DFT results

We ran DFT-HSE06 on Nb4Cu3Rh in Pmmm and found that its mean atomic volume is 15 Å³ per atom. When orthorhombic WRu3 in Imm2 (uniaxial strain ∥ [001]: -4.5%) is calculated with PET-OMAD-S (machine-learned potential), the mean atomic volume is 14 Å³ per atom. We ran DFT-r2SCAN on alpha-rhombohedral B (uniaxial strain ∥ [11-20]: -1.6%) and found that its mean atomic volume is 7 Å³ per atom. When unstrained B (R-3m) is measured, the volume is 7.32 Å³/atom (diffraction). When rhombohedral RuInF6 in R-3m is calculated with DFT-HSE06 (remark: not the ground state), the mean atomic volume is 17 Å³ per atom. We ran DFT-r2SCAN on C54-TiSi2 and found that its mean atomic volume is 14 Å³ per atom. In the lab, it shows a volume of 14.14 Å³/atom (diffraction). We ran rigid-ion Morse (force field) on cubic CaSiO3 perovskite in Pm-3m (under 3 GPa) and found that its mean atomic volume is 10 Å³ per atom. Experiment gives CaSiO3 (P-1) at ambient pressure a volume of 13.36 Å³/atom (diffraction). We ran PET-OMAD-S+D3(BJ) (machine-learned potential) on monoclinic NaCuIn2Se2Te2 in C2 and found that its mean atomic volume is 28 Å³ per atom. We ran DFT-HSE06 on orthorhombic IrPt2AgAl4 in Pmmm and found that its mean atomic volume is 15 Å³ per atom.